r2SCAN meta-GGA run on GaPdHo in Pnma, No. 62 finished: average volume per atom = 19 Å3/atom
r2SCAN meta-GGA run on NiCoGe4 in P4/mmm, No. 123 finished: average volume per atom = 15 Å3/atom
r2SCAN meta-GGA run on ordered Hg0.5Zn0.5I2 in I41cd, No. 110 finished: average volume per atom = 42 Å3/atom
HSE06 hybrid DFT run on V2O5 in P4/n finished: average volume per atom = 14 Å3/atom; vs experimental value: V2O5 (Pmmn): volume = 12.65 Å³/atom (diffraction)
optB88-vdW run on InCaCsS3 in Cmcm, No. 63 finished: average volume per atom = 30 Å3/atom
r2SCAN+rVV10 run on BiTa5O in P4/mmm, No. 123 finished: average volume per atom = 17 Å3/atom
r2SCAN meta-GGA run on Co2VTiSb2 in I-42d, No. 122 finished: average volume per atom = 17 Å3/atom
r2SCAN+U run on Ti2FeSbO8 in C2/m, No. 12 finished: average volume per atom = 11 Å3/atom
r2SCAN+rVV10 run on ordered GeSe0.875S0.125 in P-1, No. 2 finished: average volume per atom = 23 Å3/atom
r2SCAN meta-GGA run on LiAg2SbSeS3 in Pc finished: average volume per atom = 24 Å3/atom
r2SCAN+rVV10 run on MgLuLi4P3 in R3m, No. 160 finished: average volume per atom = 16 Å3/atom
DFT (PBEsol) run on Hg5Ba in P6/mmm, No. 191 finished: average volume per atom = 27 Å3/atom